DFT results

Crystal, Space group, Method, Remark, Highest-frequency Γ mode without LO–TO splitting [1/cm], experiment
monoclinic Re2SiGe, No. 4, SevenNet-0 (machine-learned potential), without LO-TO splitting, 377, -
BaMoO4, I41/amd, PET-MAD-S 1.6 (machine-learned potential), without LO-TO splitting, 901, BaMoO4 (I41/a): highest zone-centre phonon 892 cm⁻¹ (spontaneous Raman)